When Y2Sc4GaN7 (R3m) is calculated with LAK, the direction-averaged hole mass mh (harmonic mean) is 0.622 m0.
We ran r2SCAN on CdSnMgO3 (Pmm2) and found that its direction-averaged hole mass mh (harmonic mean) is 1.306 m0.
We ran PW91 on CdMg3O4 (Cm) and found that its conduction-band effective mass is 0.27 m0.
We ran PBE on Pt2Hg3Sn (R3m) (constrained to the Pt2In3Sn lattice) and found that its N(E) within ~0.2 eV of EF is 0.452 states/eV per atom.
When ZrTi5N6 (C2/m) is calculated with GFN1-xTB (tight binding) (remark: without LO-TO splitting), the ω_max(Γ) is 473 1/cm.
We ran revTPSS on HfW3C2N2 (Pmm2) (remark: doubtful: it includes the strain energy of another functional's geometry) and found that its formation energy per atom is -0.33 eV per atom.
When In2CO (P4/mmm) is calculated with PBEsol, the average vF is 7.986 10⁵ m/s.
We ran HSE06 on Cs2SiSe3 (C2/m) (+3.6% shear strain between [001] and [010]) and found that its computed min. direct gap is 3.250 eV.
We ran PET-OMAD-S (machine-learned potential) on Sn2CGe (P-4m2) and found that its softest optical mode frequency at q = 0 (negative if unstable) is 81.17 1/cm.
When scandium(III) telluride (Sc2Te3) (R-3m) is calculated with SevenNet-l3i5+D3(BJ) (machine-learned potential), the cell volume per atom is 28.1 Å3/atom. Measurements on Sc2Te3 (Fddd) find a volume of 29.41 Å³/atom (298 K, diffraction).
We ran TPSS on ordered AlAs0.5Sb0.5 (P4/mmm) (pressure: 4 GPa) and found that its N(E) within ~0.2 eV of EF is 0.492 states/eV per atom.
We ran MACE-MPA-0 (machine-learned potential) on LiSbS2 (C2/c) and found that its relative energy vs. the P3m1 polymorph is -101.6 meV/atom.
We ran HSE06 on ScGaGeSiO7 (P1) (-1% (001) biaxial strain) and found that its computed band gap is 5.90 eV.
We ran r2SCAN on stannite Cu2CoSiS4 (+0.8% (001) biaxial strain) and found that its net magnetic moment μ is 0.00 μB per atom.
When RuAl3 (P-6m2) is calculated with PBE, the N(E) within ~0.2 eV of EF is 0.593 states/eV per atom and the average vF is 5.350 10⁵ m/s.
We ran HSEsol on titanium dioxide (TiO2) (Fd-3m) and found that its computed min. direct gap is 4.715 eV. When TiO2 (anatase, I41/amd) is measured, the smallest direct gap is 3.5 eV.
We ran PBE+D3(BJ) on NaZnP (P63mc) (constrained to the NaSnP lattice) and found that its N(E) within ~0.2 eV of EF is 0.134 states/eV per atom.
When an atomically thin sheet of molybdenum diselenide (MoSe2) (uniaxially strained in-plane by +2.4%, normal to a shortest lattice vector, remaining dimensions unchanged) is calculated with Stillinger-Weber (force field), the E_strain is 6.035 meV/atom and the σ2D (uniaxial, tensile positive) is 2.506 N/m.
When LaGdO3 (P3m1) is calculated with PBE, the computed band gap is 3.30 eV.
When Pt2Mo-type VNi2 (Immm) (+1.5% (010) biaxial strain) is calculated with WC, the N(E) within ~0.2 eV of EF is 0.868 states/eV per atom and the average vF is 3.332 10⁵ m/s.
We ran PBEsol on Pb3Sn3S5Se (Cm) and found that its lattice constant a is 13.78 Å, its b-axis lattice constant is 4.143 Å, its c lattice constant is 11.77 Å, its mass density is 6.676 g cm⁻³, its ⟨dNN⟩ is 2.840 Å and its conventional unit cell angle β is 115.7 °.
We ran PBE on ordered Na0.5Li0.5BiO3 (R3) (constrained to the NaLiNb2O6 lattice) (remark: without LO-TO splitting) and found that its ω_max(Γ) is 661 1/cm.
When a sheet of MoS2 is calculated with LDA, the EA is 4.29 eV.
We ran rSCAN on fluorite-type platinum dialuminide (Fm-3m) and found that its N(E) within ~0.2 eV of EF is 0.374 states/eV per atom and its average vF is 10.42 10⁵ m/s.